Simulation summary

MnInO(AsO4) (P21/c); r²SCAN+U+rVV10; atomic volume: 12.6 Å³ per atom
tetragonal Si5 W9 (I4/mcm); DFT (r2SCAN); atomic volume: 14.4 Å³ per atom
Cr2Mn (P-3m1); r²SCAN+rVV10; atomic volume: 13.6 Å³ per atom
trigonal Ac1 Ag1 Mg1 Sb2 (P3m1); r²SCAN+rVV10; atomic volume: 29.6 Å³ per atom
tetragonal Al2 Ga1 Mo1 Te6 (P-42m); r²SCAN+rVV10; atomic volume: 28.9 Å³ per atom
hexagonal Cd1 Po1 (P6_3mc); DFT (PBEsol); atomic volume: 37.4 Å³ per atom; vs expt.: Cd1 Po1 (F-43m): volume = 37.01 Å³/atom (diffraction)
tetragonal Cu1 Li1 Te1 (P4/nmm); r²SCAN+rVV10; atomic volume: 20.3 Å³ per atom
AuCrF7 (P-1); r²SCAN+U+rVV10; atomic volume: 12.9 Å³ per atom
rhombohedral Al2 S3 (R-3c); DFT (PBEsol); atomic volume: 17.1 Å³ per atom
Hg2Zn3O5 (Cmc21); r²SCAN+rVV10; atomic volume: 13.7 Å³ per atom
trigonal Br7 Cd1 Li7 Mn6 S7 (P3); r²SCANh; atomic volume: 23.6 Å³ per atom
hexagonal Ir3 Ta1 (P6_3/mmc), spin-paired calculation; DFT (r2SCAN); atomic volume: 14.8 Å³ per atom; vs expt.: Ir3 Ta1 (Pm-3m): volume = 14.67 Å³/atom (diffraction)